Calculated properties

Crystal  Space group  System  lab value  Theory  Remark  Result
CaZn  #63  -  -  optB88-vdW  -  volume 25 Å3/atom
ordered Sr₀.₅Ca₀.₅O  #164  -  -  DFT-PBEsol  -  incompressibility 99 GPa
SnF₄  #15  at p = 4 GPa  -  HSE06+D3  -  wavenumber of the lowest-lying optical phonon at the Brillouin zone centre (negative if imaginary) 124.5 cm⁻¹
NbI₅  #2  at p = 4 GPa  -  HSE06+D3(BJ)  -  calculated lowest direct band-gap energy E_dir 1.028 eV; hole eff. mass (directional harmonic avg.) 0.404 m_e
SrPd₃Ge  #74  -  -  vdW-DF-cx  doubtful: it includes the strain energy of another functional's geometry  formation enthalpy -0.6 eV per atom
BaSrRhH₅  #44  -2.4% [100] uniaxial strain  -  PBEsol+DMFT  -  largest paramagnetic-state d-shell local moment at long times 0.000 μ_B; maximum instantaneous local moment of a d shell 1.018 μ_B
Pt3TiTeSe7  Cm  +0.8% biaxial strain in the (001) plane  -  BEEF-vdW  doubtful: it relaxed to a cell whose proportions differ from the given one's by over 8%  DOS within ~0.4 eV of EF 0.172 states/eV per atom; E_strained − E_unstrained 0.404 meV atom⁻¹; mean in-plane stress (negative in compression) 0.383 GPa
Ca2HfNb3Ir4  C222  at 4 GPa  -  DFT (LDA)  -  DOS within ~0.2 eV of EF 0.386 states/eV per atom
Cd₆SSe₂Te₃  #6  -  -  DFT-PBEsol  -  volume 30 Å3/atom
HfTiMo2O10  P-1  +1.6% uniaxial strain along [001]  -  DFT-HSE06  -  average electron effective mass 0.98 m_e
MnBi₂O₆  #162  -  -  WC  not the ground state  DOS within ~0.2 eV of EF 0.365 states/eV per atom; spin polarization near the Fermi level 3.15 %; maximum spin magnetic moment on a single atom 2.510 μ_B
V₇Cr₆  #166  -  -  DFT-r2SCAN  -  crystallographic density Dx 6.749 g/cm^3; avg. NN distance rNN 2.424 Å; a-axis length 4.694 Å; c-axis lattice parameter 25.86 Å; average distance from the V site to the atoms in its nearest-neighbour shell 2.756 Å
Ga₆NP₃As₂  #6  -  -  MACE-MPA-0+D3(BJ) (machine-learned potential)  -  volume 19 Å3/atom
NaCl-type InTe  -  +1% [110] uniaxial strain  unstrained InTe (Fm-3m): volume 29.22 Å³/atom (diffraction)  PET-MAD-S 1.6 (machine-learned potential)  -  volume 30 Å3/atom
KZnAs  #194  fixed RbZnAs cell  -  optB88-vdW  doubtful: the gap is so narrow that the bands may be crossed or inverted  calculated lowest direct band-gap energy E_dir 0.035 eV
GaB4P5  R3m  -1% biaxial strain in the (0001) plane  -  DFT-r2SCAN  -  lattice strain perpendicular to the (0001) planes 0.324 %
C5H6N2S5  P-1  -  -  r2SCAN+D3(BJ)  -  formation enthalpy 0.0 eV per atom
cubic KTaO₃  -  -  shear modulus 124 GPa, Young's modulus 316 GPa, C11 431 GPa (cubic, single crystal, 298 K), C12 103 GPa (cubic, single crystal, 298 K), C44 109 GPa (at room temperature)  DFT (LDA)  -  G_VRH 137.2 GPa; Hill Young's modulus EH 340.8 GPa; c11 496.0 GPa; c12 82.94 GPa; c44 103.7 GPa
In3Ga2Sb5  I-4m2  -  -  M06  -  calculated VBM–CBM gap 0.2 eV
W2MoS2Se2Te2  P3m1  -  -  r2SCAN+D3(BJ)  doubtful: the gap is so narrow that the bands may be crossed or inverted  calculated lowest direct band-gap energy E_dir 0.274 eV
C₆H₄F₄I₂N₂  #2  -  -  r2SCAN+D3(BJ)  doubtful  average electron effective mass 4.62 m_e
Mn₅In  #65  -1% [010] uniaxial strain  -  DFT-PBEsol  -  DOS within ~0.2 eV of EF 0.993 states/eV per atom; spin polarization near the Fermi level 2.09 %; maximum spin magnetic moment on a single atom 3.077 μ_B; E_strained − E_unstrained 0.527 meV atom⁻¹; uniaxial stress (tension positive) -1.364 GPa
Y₂MnPt₉  #139  fixed Sc₂MnPt₉ cell  -  DFT-r2SCAN  -  net magnetic moment μ 0.4 μ_B/atom
BaMoS4  I41/a  +2.4% biaxial strain in the (001) plane  -  DFT-HSE06  -  lattice strain perpendicular to the (001) planes -2.507 %